crystal; functional; atomic volume [Å³/atom]; measured
Mo; r²SCAN; 15.7; volume 15.59 Å³/atom (diffraction)